DFT results

Within HISS, Na5H4F(100) surface (space group C2/m, #12) (d_slab = 9.7 Å) is found to have a calculated band gap of 3.1 eV.

The (11-20) surface of Cr2AlC (space group R-3m) (5.6 Å film) was studied in HSE12s, where its calculated band gap equals 0.0 eV. Experimentally, bulk Cr2AlC (MAX phase) has a band gap of 0 eV (metallic, no gap).

Ni2AgCuAl6 (space group P3m1) was studied in HSE, where its calculated band gap equals 0.0 eV.

Within optB88-vdW, the (10-11) surface of Co3Cu2 (space group R-3m) (8.5 Å film) is found to have a calculated band gap of 0.0 eV.

NbNiGe(001) surface (space group I4/mmm, #139) (d_slab = 19.3 Å) was studied in HSE, where its calculated band gap equals 0.0 eV.

The (110) surface of RuCo4Ni (space group Amm2) (5.3 Å film) was studied in r²SCAN, where its calculated band gap equals 0.0 eV.

Within HSE12, Sr2Ca(110) surface (space group I4/mmm, #139) (d_slab = 11.6 Å) is found to have a calculated band gap of 0.0 eV.

Within HSE, the (100) surface of Ag2S (space group P212121) (8.8 Å film) is found to have a calculated band gap of 2.2 eV. Experimentally, bulk Ag2S (P21/c) has a band gap of 1.0 eV (diffuse reflectance spectroscopy).

Within DD-RSH-CAM, kesterite copper zinc silicon sulfide (space group I-4, #82) is found to have a calculated band gap of 3.7 eV. Experimentally, Cu2ZnSiS4 (wurtz-stannite, Pmn21) has a band gap of 2.97 eV (300 K, indirect).

Within HSE, Mg2NiS3O (space group Amm2, #38) (remark: doubtful) is found to have a calculated band gap of 0.4 eV.

A two-dimensional crystal of TaSn2S4Se2 (space group C2/m, #12) (thickness of 2 layers) was studied in HSE06+D3(BJ), where its calculated band gap equals 0.0 eV.

Zr2TaGe6(001) surface (space group C222, #21) (d_slab = 6.9 Å) was studied in GGA-PBEsol, where its calculated band gap equals 0.0 eV.

Within r²SCAN, LaNi2Pt2Ga6 (space group Amm2, #38) is found to have a calculated band gap of 0.0 eV.

Within r²SCAN, CdZn3S3Te (space group Cm) is found to have a calculated band gap of 0.7 eV.

Within r²SCAN, the (010) facet of zinc titanium nitride (ZnTiN2) (space group Pna21, #33) (d_slab = 9.7 Å) is found to have a calculated band gap of 2.1 eV.

RhAgCu5Al (space group Pmm2) was studied in optB88-vdW, where its calculated band gap equals 0.0 eV.

Within rMS-RPBEl, β-Mn-type Mo3Al2C is found to have a calculated band gap of 0.0 eV. Measurements on it find a band gap of 0 eV (β-Mn type, a metal, no gap).

Within HSE, copper niobate (CuNb2O6) (space group P-1, #2) (remark: not the ground state) is found to have a calculated band gap of 3.4 eV. In the lab, CuNb2O6 (phase not stated) shows a band gap of 1.9 eV (powder, p-type, solution combustion synthesis, calcined at 600 C).

A (100)-oriented film of BeTl2SiTe4 (ca. 8 Å thick, in the ordered crystal's own setting, outermost Te sites occupied by S) was studied in HSE, where its calculated band gap equals 1.4 eV.

The (10-10) surface of YbMgSn (space group P-62m) (13.0 Å film) was studied in HSEsol, where its calculated band gap equals 0.0 eV.

Within HSE12, CdMgHgZnS4 (space group C2) is found to have a calculated band gap of 2.7 eV.

Within GGA-PBEsol, a (010) film of TiSi (about 8 Å thick, with Hf for the outermost Ti) is found to have a calculated band gap of 0.0 eV.

Within HSE, a (100)-oriented film of ZrAgAl (~11 Å thick, outermost Ag replaced by Zn) is found to have a calculated band gap of 0.0 eV.

Within HISS, Fe3RhCo2(110) surface (space group P4/mmm, #123) (d_slab = 8.1 Å) is found to have a calculated band gap of 0.0 eV.

Within HSE12, a two-dimensional crystal of O3-nickel dioxide (thickness of 4 layers) is found to have a calculated band gap of 3.2 eV.

A two-dimensional crystal of MoReS2Se2 (space group Pm, #6) (thickness of 2 layers) was studied in LDA, where its calculated band gap equals 0.0 eV.

The (10-11) surface of SrTiO3 (space group R-3) (13.3 Å film) was studied in HSE, where its calculated band gap equals 4.8 eV. In the lab, bulk SrTiO3 (perovskite) shows a band gap of 3.2 eV (indirect, approximate).

Within r2SCAN+SOC, TaMo(010) surface (space group C2/m, #12) (d_slab = 9.0 Å) is found to have a calculated band gap of 0.0 eV.

The (100) surface of CaRhBi2 (space group P4/nmm) (9.0 Å film) was studied in LDA, where its calculated band gap equals 0.0 eV.

A (001)-oriented film of Pd3AuSn (ca. 9 Å thick, in the ordered crystal's own setting, outermost Sn sites occupied by Sb) was studied in mTASK, where its calculated band gap equals 0.0 eV.

Within MS0, TiWO3(001) surface (space group C2/m, #12) (d_slab = 13.3 Å) is found to have a calculated band gap of 0.0 eV.

Sc2MnNiO6 (space group P21/c, #14) was studied in HSE (remark: not the ground state), where its calculated band gap equals 3.3 eV.